Sn2Ni (No. 225) | HSE06 | compression modulus: 95 GPa
CdAg2SiSe2S2 (No. 7) | PBEsol | compression modulus: 61 GPa
trigonal BaSi2 (P-3m1) | PBEsol | compression modulus: 57 GPa [experiment: BaSi2 (Pnma): bulk modulus = 27.94 GPa (powder, high-pressure X-ray diffraction)]
ordered Mg0.25Cd0.75PtIn (No. 215) | PET-OMAD-S (machine-learned potential) | compression modulus: 94 GPa
KAuF6 (R-3) | BEEF-vdW | compression modulus: 20 GPa
AlPtTa (No. 74) | EAM (force field) | compression modulus: 152 GPa
TiHf2Mg (No. 123) | MACE-MPA-0 (machine-learned potential) | compression modulus: 92 GPa
GaNb6Ti (No. 38) | PET-OMat-S (machine-learned potential) | compression modulus: 149 GPa
ordered Ba0.5Sr0.5Cl2 (No. 166) | HSE06 | compression modulus: 33 GPa
ordered BeZn1.5Cd0.5Se0.5S1.5Te (No. 1) | PET-MAD-S 1.6+D3(BJ) (machine-learned potential) | compression modulus: 65 GPa
LaYCuGe (Amm2) | PBEsol | compression modulus: 65 GPa
Ir5RhCo4 (Amm2) | PET-OMat-S (machine-learned potential) | compression modulus: 236 GPa
ordered Cs0.25Rb0.25Li0.5Br0.25Cl0.75 (No. 8) | PET-OMat-S (machine-learned potential) | compression modulus: 16 GPa
CuSnAs2 (I-42d) | PBEsol | compression modulus: 69 GPa
Ba2TaS2Se2 (I4/mmm) | PBEsol | compression modulus: 66 GPa
TiW2NbC2 (Pm) | PBEsol | compression modulus: 266 GPa